Computed values

Formula & Symmetry & Case & Functional & Remark & Calculated E$_g$ (direct) [eV] & experiment \\
\hline
NbReS$_4$ & - & freestanding sheet, in-plane strain: +1.6%, biaxial & HSE06@PBE & - & 1.854 & - \\
LaTaO$_4$ & P$\bar{4}$m2 & - & HSEsol & - & 4.118 & - \\
HgZnSe$_2$ & R3m & +1% biaxial strain parallel to (0001) & SCAN & doubtful: the gap is so narrow that the bands may be crossed or inverted & 0.091 & - \\
CdZn$_3$S$_2$Se$_2$ & P3m1 & ε$_{biax}$ = -3.6% in the (0001) plane, all other strains zero & PBE & - & 0.703 & - \\
HfGeO$_4$ & I4$_1$/a & applied [100]–[001] shear of +2.25% & HSE06@PBE & - & 6.350 & - \\
SnSe$_2$ & Ibam & uniaxial strain ε = +0.5% along [100] & PBE+D3(BJ) & - & 1.392 & unstrained SnSe2 (CdI2 type (C6), P-3m1): smallest direct gap 1.62 eV (direct transition, optical absorption) \\
orthorhombic tridymite (SiO2) & C2221 & - & PBE & - & 5.544 & SiO2 (P42/mnm): optical gap 8.75 eV (single crystal, 290 K, optical absorption threshold) \\
Al$_3$As$_2$Sb & I$\bar{4}$m2 & - & HSE03 & - & 1.738 & - \\
ScGaAlN$_3$ & I4mm & fixed ScInAlN$_3$ cell & PBE & - & 0.957 & - \\
Zn$_4$S$_3$Te & Cm & - & GLLB-SC & - & 1.590 & - \\
α-NaS & - & ε$_{biax}$ = +2% in the (0001) plane, all other strains zero & GLLB-SC & - & 3.013 & - \\
Pt$_4$S$_5$Te$_2$Se & - & freestanding sheet, fixed Sn$_4$S$_5$Te$_2$Se cell & HSE03 & - & 1.469 & - \\